At the DFT (LDA) level, MnNi3 (Pm-3m) (-0.8% (110) biaxial strain) shows a V/N of 10.2 A^3/atom. Measurements on unstrained MnNi3 (Pm-3m) find a volume of 11.60 Å³/atom (diffraction).
According to DFT (LDA), Na3Hg (Fm-3m) (at 3 GPa) has a V/N of 21.5 A^3/atom.
At the GFN1-xTB (tight binding) level, PbSi3C2Ge2 (R3m) shows a V/N of 17.4 A^3/atom.
According to DFT-PBEsol, Ga4As3Sb (Cm) has a V/N of 24.1 A^3/atom.
At the PBE+D3(BJ) level, WS2 (P63/mmc) shows a V/N of 17.4 A^3/atom. Experiment gives it a volume of 17.68 Å³/atom (diffraction).
At the rev-vdW-DF2 level, Cd3H4O5 (P-3m1) shows a V/N of 10.8 A^3/atom.
At the MACE-MPA-0 (machine-learned potential) level, Ca3ZrTi2O9 (P4/mmm) shows a V/N of 12.7 A^3/atom.
According to PET-MAD-S 1.6 (machine-learned potential), HfTi5Si6 (Pmmm) (external pressure of 20 GPa) has a V/N of 13.1 A^3/atom.
At the DFT-PBEsol level, ordered W0.5Mo0.5O3 (P21/m) (external pressure of 4 GPa) shows a V/N of 13.6 A^3/atom.
At the GFN1-xTB (tight binding) level, Pb2Bi2Se5 (P-3m1) (+1% (0001) biaxial strain) shows a V/N of 26.1 A^3/atom.
At the DFT-PBEsol level, BiTaO4 (Cmmm) shows a V/N of 14.1 A^3/atom. When BiTaO4 (Pnna) is measured, the volume is 13.72 Å³/atom (diffraction).
According to MACE-MPA-0 (machine-learned potential), HgZn5S5Te (P3m1) has a V/N of 22.3 A^3/atom.
According to PET-OMat-S (machine-learned potential), Hf2Zr5CN6 (Cm) (-1.2% (001) biaxial strain) has a V/N of 12.0 A^3/atom.
According to MACE-MPA-0 (machine-learned potential), γ′-Fe2Ni2N (+1.2% (001) biaxial strain) has a V/N of 10.6 A^3/atom.
At the SevenNet-0 (machine-learned potential) level, Ba2TiSnO6 (P4/mmm) shows a V/N of 13.9 A^3/atom.
At the PBE+D3 level, Li3Mg (Fm-3m) shows a V/N of 19.8 A^3/atom.
According to DFT-PBEsol, ordered Ga0.5Al1.5Se3 (Cm) has a V/N of 21.9 A^3/atom.
At the PBEsol+U level, MgEr (Pm-3m) (remark: doubtful) shows a V/N of 25.9 A^3/atom. When it is measured, the volume is 26.54 Å³/atom (diffraction).
At the DFT-PBEsol level, FeSi-type RuSi (P213) shows a V/N of 12.9 A^3/atom.
According to DFT-PBE, ordered In0.25Ga0.75N (Pm) has a V/N of 12.8 A^3/atom.
According to PET-MAD-S 1.6 (machine-learned potential), Si3P4 (I-43d) has a V/N of 18.7 A^3/atom.
At the PET-OMAD-S+D3(BJ) (machine-learned potential) level, MgZn2S2Se (P3m1) (+1.5% biaxial strain in the (0001) plane) shows a V/N of 21.1 A^3/atom.
According to DFT-PBEsol, ordered Hf0.5Ti0.5VO4 (Cmm2) (-1% (010) biaxial strain) has a V/N of 10.3 A^3/atom.
According to PET-OMat-S (machine-learned potential), cubic InAs (F-43m) (uniaxially strained by -0.75% along [111]) has a V/N of 29.5 A^3/atom. Experiment gives unstrained InAs (F-43m) a volume of 27.79 Å³/atom (diffraction).